First-principles data

Task: estimate the SCAN result for PbO₂ in Pnma, #62 (remark: doubtful: it includes the strain energy of another functional's geometry).
Answer: energy of formation -0.95 eV per atom
Measurements on PbO2 (tetragonal, P42/mnm) find a formation enthalpy of -277.4 kJ/mol (298 K).

Q: What does HSE06 give for the Ge_N defect in La₄NS₃Cl₃ in P6₃mc, #186 (substituted fraction x = 1/4) (remark: doubtful: it includes the strain energy of another functional's geometry)?
A: The substitution energy is 6.45 eV.

Q: What does MS1 give for the neutral Vac_Ba defect (next to 2 Al and 10 Ga) in ordered BaGa₁.₅Al₀.₅ in Fmmm, #69 (simulation box of 24 atoms)?
A: The density of states within about 0.4 eV of the Fermi level is 0.641 states/eV per atom.

Q: What does HSE03 give for CoCu₅Sn₆ (112̄0) in R3̄, #148 (t_film = 7.0 Å)?
A: The work function is 4.20 eV.

Q: What does SevenNet-0 (machine-learned potential) give for Mn₂Ga₅ in P4/mbm, #127?
A: The volume is 14.9 Å³ per atom.
Experimentally, it has a volume of 15.19 Å³/atom (293 K, diffraction).

Task: estimate the PBEsol result for CaSnSe₂ in P4/mmm, #123.
Answer: shear modulus (Hill average) 29.38 GPa, Young's modulus (Hill average) 74.68 GPa, elastic constant C11 96.25 GPa, elastic constant C12 51.00 GPa, elastic constant C13 16.08 GPa and elastic constant C33 130.4 GPa

Q: What does r2SCAN+D3(BJ)-ATM give for Sc substituting for Ba in Ruddlesden-Popper Ba2ZrO4 in I4/mmm (1 in 10)?
A: The substitution energy is 1.86 eV.

Task: estimate the PET-MAD-S 1.6+D3(BJ) (machine-learned potential) result for ordered AlAs₀.₄Sb₀.₆ in Cm, #8.
Answer: volume 26.3 Å³ per atom

Task: estimate the r2SCAN result for the (110) surface of Li2SiO3 in Cmc21 (9.3 Å film).
Answer: ionization potential 6.02 eV

Q: What does OFR2 give for Ge substituting for In (6-fold site) in MgIn2O4 in Imma (1 in 8) (remark: doubtful: it includes the strain energy of another functional's geometry)?
A: The substitution energy is 0.58 eV.

Task: estimate the r2SCAN result for Br substituting for O in β-cristobalite SiO2 in I-42d (1 in 16).
Answer: net spin moment of the cell 1 μB and largest spin moment on one atom 0.087 μB

Task: estimate the r2SCAN+rVV10 result for As substituting for Se (site 2 of 2) in Pb3SSeTe in P3m1 (1 in 6) (remark: doubtful).
Answer: substitution energy 1.69 eV